{"formula": "PtGeSeTe", "sg": "P4/mmm", "xc": "PET-OMat-S (machine-learned potential)", "c44 [GPa]": 16.04, "polycrystalline Poisson's ratio ν (Hill average)": 0.329, "longitudinal sound speed in the polycrystalline material [km s⁻¹]": 3.736, "vt (polycrystal) [km s⁻¹]": 1.886, "Debye characteristic temperature from elastic data [K]": 225.8}
{"formula": "HfNiGe5", "sg": "P4/mmm", "xc": "PBE", "N(E) within ~0.2 eV of EF [states/eV per atom]": 0.582}
{"formula": "CuGaPCl", "sg": "R3m", "xc": "HSE06", "calculated Eg (direct) [eV]": 2.551}
{"formula": "La2ScAlO6", "sg": "P4/mmm", "case": "at 2 GPa", "xc": "PBE", "V/N [Å3/atom]": 12}
{"formula": "TaSiC2", "sg": "P-4m2", "xc": "MACE-MPA-0 (machine-learned potential)", "B0 [GPa]": 154}
{"formula": "silica", "sg": "P6222", "case": "+1% equibiaxial strain in (10-10)", "xc": "LDA", "V/N [Å3/atom]": 14, "experiment": "unstrained SiO2 (P6222): volume = 13.23 Å³/atom (diffraction)"}
{"formula": "Ti5C2N3", "sg": "C2/m", "xc": "revPBE", "V/N [Å3/atom]": 10}
{"formula": "MgZn6O7", "sg": "Cm", "case": "+0.5% biaxial strain in the (001) plane", "xc": "PBE", "reciprocal of the direction-averaged inverse hole effective mass [m₀]": 0.520, "strain energy per atom [meV atom⁻¹]": 0.185, "avg. in-plane stress (+ = tension) [GPa]": 0.711}
{"formula": "Ti2CS2", "sg": "I4/mmm", "xc": "r²SCAN+rVV10", "N(E) within ~0.2 eV of EF [states/eV per atom]": 0.238}
{"formula": "YGa2AlN4", "sg": "Cm", "xc": "HSE06@PBE", "calculated energy gap [eV]": 2.8}
{"formula": "MnGa4", "sg": "Im-3m", "xc": "PBEsol", "largest on-site spin moment [Bohr magnetons]": 1.203, "experiment": "ordered moment = 0.8 μB (cubic PtHg4 type, for Mn, 1.5 K, neutron powder diffraction)"}
{"formula": "Li2VSe2", "sg": "P-4m2", "case": "shear strain of +6.75% between the [001] and [100] directions", "xc": "PBEsol", "magnetization M [Bohr magnetons per atom]": 0.6}
{"formula": "Sn9Si7", "sg": "Cmm2", "case": "+1.6% equibiaxial strain in (001)", "xc": "PBEsol", "V/N [Å3/atom]": 28}
{"formula": "MgZn4O5", "sg": "Cm", "case": "-1.2% equibiaxial strain in (100)", "xc": "MACE-MPA-0 (machine-learned potential)", "V/N [Å3/atom]": 12}
{"formula": "magnesium antimonide", "sg": "P-3m1", "case": "+1.6% strain applied along the [0001] axis", "xc": "PET-OMat-S (machine-learned potential)", "remark": "without LO-TO splitting", "top zone-centre optical mode [1/cm]": 236}
{"formula": "monoclinic silver orthovanadate", "case": "-2.25% equibiaxial strain in (001)", "xc": "LDA", "reciprocal of the direction-averaged inverse hole effective mass [m₀]": 1.179}